barium calcium tungstate [I4/m, tetragonal] by DFT-r2SCAN => theoretical band gap 3.34 eV [expt.: band gap = 3.6 eV (powder, diffuse reflectance)]
sodium aluminum phosphide Na<sub>3</sub>AlP<sub>2</sub> [Ibam, orthorhombic] by DFT-HSE06 => theoretical band gap 2.20 eV
Be<sub>4</sub>SiN<sub>4</sub> [Pm, monoclinic] by DFT-PBE => theoretical band gap 3.96 eV
potassium palladium hydride K<sub>2</sub>PdH<sub>6</sub> [Fm-3m, cubic] by DFT-HSE06 => theoretical band gap 4.40 eV
PdPtS2 [Pmmm] by DFT-HSE06 => theoretical band gap 0.99 eV
K<sub>5</sub>As<sub>2</sub>O<sub>4</sub>(N<sub>3</sub>)<sub>3</sub> [Cm, monoclinic] by DFT-HSE06 => theoretical band gap 4.88 eV
sodium iridium sulfide NaIrS<sub>2</sub> [R-3m, rhombohedral] by DFT-HSE06 => theoretical band gap 2.17 eV
lithium borohydride [P4<sub>2</sub>/nmc, tetragonal] by DD-RSH-CAM => theoretical band gap 9.15 eV
La2MgBi2 [P4/mbm] by DFT-r2SCAN => theoretical band gap 0.00 eV
Ta4Te [P4/nmm] by DFT-PBE => theoretical band gap 0.00 eV
K<sub>2</sub>Sr(CO<sub>3</sub>)<sub>2</sub> [R-3m, rhombohedral] by r2SCAN+rVV10 => theoretical band gap 4.44 eV
chalcopyrite BeSnAs<sub>2</sub> by DFT-r2SCAN => theoretical band gap 0.98 eV
SiTeS [I212121] by B3LYP => theoretical band gap 2.54 eV
lithium barium antimonide LiBa<sub>2</sub>Sb [Fm-3m, cubic] by DFT-HSE06 => theoretical band gap 0.00 eV
cubic perovskite barium uranate(IV) by DFT-HSE06 => theoretical band gap 1.61 eV
paraelectric barium aluminate by DFT-HSE06 => theoretical band gap 5.60 eV [expt.: BaAl2O4 (P63): band gap = 5.8 eV (approximate)]
Rb<sub>2</sub>WNF<sub>5</sub> [I4mm, tetragonal] by DFT-HSE06 => theoretical band gap 4.73 eV
Lu2Te3 [Fddd] by DFT-r2SCAN => theoretical band gap 0.93 eV
CuSbCl<sub>6</sub> [R3, rhombohedral] by DFT-HSE06 => theoretical band gap 1.56 eV
cesium auride oxide [P6<sub>3</sub>/mmc, hexagonal] by DFT-r2SCAN => theoretical band gap 1.72 eV
potassium palladium fluoride KPdF<sub>3</sub> [I4/mcm, tetragonal] by DFT-HSE06 => theoretical band gap 3.67 eV
thallium barium iodide TlBaI<sub>3</sub> [Cmcm, orthorhombic] by DFT-HSE06 => theoretical band gap 4.07 eV
rubidium gallium selenide RbGaSe<sub>2</sub> [I-42d, tetragonal], start: r²SCAN by GW (G0W0@r2SCAN) => theoretical band gap 3.21 eV
rubidium scandium tin oxide RbScSnO<sub>4</sub> [Pm, monoclinic] by DFT-HSE06 => theoretical band gap 4.51 eV
Cs-Li-In compound CsLiIn [I-42m, tetragonal] by DFT-r2SCAN => theoretical band gap 0.70 eV
K2CoI4 [P21] by r2SCAN+U => theoretical band gap 2.59 eV
gadolinium scandium beryllium silicide GdScBe<sub>2</sub>Si<sub>2</sub> [P-6m2, hexagonal] by DFT-r2SCAN => theoretical band gap 0.00 eV
Ca-Tl-Sn compound CaTlSn<sub>2</sub> [P4/mmm, tetragonal] by DFT-r2SCAN => theoretical band gap 0.00 eV
calcium cadmium silicide Ca<sub>3</sub>Cd<sub>4</sub>Si<sub>2</sub> [Cm, monoclinic] by DFT-r2SCAN => theoretical band gap 0.00 eV
tungsten nickel phosphide WNi<sub>4</sub>P<sub>2</sub> [P4<sub>2</sub>/mnm, tetragonal] by DFT-r2SCAN => theoretical band gap 0.00 eV
CaAlBO<sub>4</sub> [Pnma, orthorhombic] by evGW0 => theoretical band gap 8.59 eV
zavaritskite (bismuth oxyfluoride) by DFT-PBEsol => theoretical band gap 3.17 eV [expt.: optical gap = 3.67 eV (from a Tauc plot for an indirect gap, at an unstated temperature, by diffuse reflectance, on a powder)]